Simulation summary

Cu2ZnHfSe4 (I-4, No. 82) | DFT-PBEsol | harmonic mean of the directional hole effective masses 0.639 m0 | G_VRH 15.95 GPa | VRH-averaged elastic modulus E 44.49 GPa | elastic stiffness constant C11 85.01 GPa | elastic stiffness constant C12 61.75 GPa
CuNiSb2 (P-3m1) | AM05 | volume 17.8 Å^3/atom; vs measured: volume = 18.26 Å³/atom (diffraction)
V2PdAuS4 (P-3m1, No. 164) | DFT-PBEsol (remark: doubtful) | ρ(300 K) 75.2 μΩ·cm
TaVSn2 (I4mm, No. 107), external pressure of 3 GPa | DFT (r2SCAN) | lowest zone-center optical phonon frequency (negative if imaginary) 69.24 cm^-1
BaPd2Sn (R-3m, No. 166) | DFT-PBEsol (remark: without LO-TO splitting) | ω_max(Γ) 190 cm^-1
LaTiC (Pmmn, No. 59) | optB88-vdW | electronic density of states near the Fermi level (within about 0.2 eV) 1.074 states/eV per atom
ZrSi2C3 (Imm2, No. 44), biaxial ε∥ = -3.6%, (100) plane | DFT (r2SCAN) (remark: without LO-TO splitting) | ω_max(Γ) 864 cm^-1
In3BP4 (Pmm2) | DFT-PBEsol | formation energy -0.07 eV atom⁻¹
LaSbO4 (C2/c, No. 15) | DFT (LDA) (remark: doubtful: it includes the strain energy of another functional's geometry) | formation energy -2.71 eV atom⁻¹
In4GaAlAs6 (P3m1) | MN15 | computed Eg^dir 1.820 eV
Fe5SiAs (P4/mmm), -3% biaxial strain in the (001) plane, other dimensions held | PBEsol+SOC | electronic density of states near the Fermi level (within about 0.2 eV) 1.203 states/eV per atom | maximum local spin moment 2.110 μ_B | largest orbital moment magnitude on any atom 0.048 μ_B
TiTaNbC3 (P4mm, No. 99), using the VTaNbC3 cell parameters | r2SCAN+rVV10 | computed band gap Eg 0.00 eV
Sc3Zr (P4/mmm) | PET-OMat-S (machine-learned potential) | compression modulus 57 GPa
CH4 (I-43m, No. 217), external pressure of 1 GPa | vdW-DF-C09 (remark: without LO-TO splitting) | ω_max(Γ) 3035 cm^-1
Sc3Sb2 (R-3m, No. 166) | M06-SX | electronic density of states near the Fermi level (within about 0.2 eV) 0.495 states/eV per atom
InGa2N2As (P3m1, No. 156), biaxial ε∥ = +2.4%, (10-10) plane | HISS | electronic density of states near the Fermi level (within about 0.2 eV) 0.049 states/eV per atom | strain energy per atom 13.28 meV atom⁻¹ | mean in-plane stress σ∥ (positive = tensile) 5.287 GPa
NbTi2Ru (P4/mmm, No. 123) | HISS | computed band gap Eg 0.00 eV
AuAg2Zn (I4/mmm, No. 139) | DFT-PBEsol | ρ(300 K) 5.1 μΩ·cm
Zn2SO (P-4m2, No. 115) | WC | volume 15.1 Å^3/atom
YScAl2N4 (P2/m, No. 10), biaxial ε∥ = +1.2%, (001) plane | GW (G0W0 from r2SCAN) | computed band gap Eg 1.58 eV
RbScTe2 (P-3m1, No. 164) | DFT (r2SCAN) | formation energy -1.47 eV atom⁻¹
BaMnGe (P4/nmm, No. 129) | PBEsol+DMFT | max. long-lived d moment (PM state) 2.669 μ_B | highest instantaneous on-site magnetic moment of the d electrons 3.070 μ_B
KTiF2Br2 (P4/mmm, No. 123) | PBEsol+DMFT | computed band gap Eg 1.38 eV
SrLa2TiO6 (R-3), on the lattice of CaLa2TiO6 | GW (G0W0 from PBE) | computed band gap Eg 5.35 eV